First-principles data

In experiments on CsMnBr3 (P63/mmc), a = 7.618, c = 6.519 Å (powder X-ray diffraction). According to revTPSS, caesium manganese bromide (CsMnBr3) (P63/mmc) has a lattice constant a of 7.740 Å and a lattice constant c of 6.449 Å. Experiment gives Y2Ti2O7 (Fd-3m) a = 10.09 Å (pyrochlore, X-ray diffraction). At the vdW-DF-cx level, pyrochlore Y2Ti2O7 (Fd-3m) shows a lattice constant a of 10.070 Å. In experiments on LaScO3 (Pnma), a = 5.794, b = 8.095, c = 5.678 Å (295 K, on the paper's own axes). At the HSE06 level, orthorhombic lanthanum scandium oxide (Pnma) shows a lattice constant a of 5.786 Å, a lattice constant b of 8.079 Å and a lattice constant c of 5.654 Å. In the lab, Fe2SiO4 (Pnma) shows a = 10.448, b = 6.076, c = 4.814 Å (77 K, diffraction, on the paper's own axes). According to r²SCAN, fayalite (iron(II) orthosilicate) has a lattice constant a of 10.423 Å, a lattice constant b of 6.054 Å and a lattice constant c of 4.820 Å. Experiment gives Nd3Ga3Ge2O10S3 (P-62c) a = 10.016, c = 7.337 Å (hexagonal, single crystal). According to PBEsol, Nd3Ga3Ge2O10S3 (P-62c) has a lattice constant a of 10.016 Å and a lattice constant c of 7.316 Å. When Ni2MnGa (Fm-3m) is measured, a = 5.83 Å (L2_1 Heusler). At the vdW-DF-cx level, Ni2MnGa (Fm-3m) shows a lattice constant a of 5.732 Å. In the lab, K4Si23 (Pm-3n) shows a = 10.275 Å (clathrate I). According to r2SCAN+D4, type-I clathrate K4Si23 has a lattice constant a of 10.262 Å. As measured, Ti5Si3 (P63/mcm) has a = 7.465, c = 5.162 Å (Mn5Si3 type). At the BLYP level, Ti5Si3 (P63/mcm) shows a lattice constant a of 7.550 Å and a lattice constant c of 5.210 Å.